{"compound": "Sc2Ta2Al3GaSi4", "space_group": "C2", "system": "(001) in-plane biaxial strain of -3%", "method": "DFT-PBE", "maximum distance from Ga to its first-shell neighbors [Å]": 3.326, "out-of-plane strain normal to (001) [%]": 1.952}
{"compound": "Si7C6Ge", "space_group": "R3m", "system": "at 1 GPa", "method": "DFT (LDA)", "remark": "doubtful", "DOS within ~0.4 eV of EF [states/eV per atom]": 0.129}
{"compound": "CoAuCu", "space_group": "P3m1", "system": "at 2.5 GPa", "method": "DFT-PBE", "magnetization M [μB/atom]": 0.0}
{"compound": "InGaO3 II", "system": "+0.5% [0001] uniaxial strain", "method": "DFT-PBEsol", "remark": "without LO-TO splitting", "ω_max(Γ) [cm⁻¹]": 642}
{"compound": "SnPtS4", "space_group": "P3m1", "system": "(0001) biaxial strain, ε∥ = +1.6%, ε⊥ = 0", "method": "DFT (LDA)", "energy relative to the unstrained structure [meV per atom]": 6.397, "average in-plane stress (tensile positive) [GPa]": 3.270}
{"compound": "AgGeN", "space_group": "P6_3mc", "method": "DFT-PBE", "formation enthalpy [eV atom⁻¹]": 0.3}
{"compound": "Cd2BiCl", "space_group": "P-6m2", "method": "RPBE", "volume per atom [Å³ per atom]": 35}
{"compound": "GaS", "space_group": "R-3m", "system": "+2.4% biaxial strain in the (0001) plane", "experiment": "GaS (3R rhombohedral R-3m): highest zone-centre phonon = 362 cm⁻¹ (film, Raman)", "method": "r2SCAN+rVV10", "remark": "without LO-TO splitting", "ω_max(Γ) [cm⁻¹]": 350}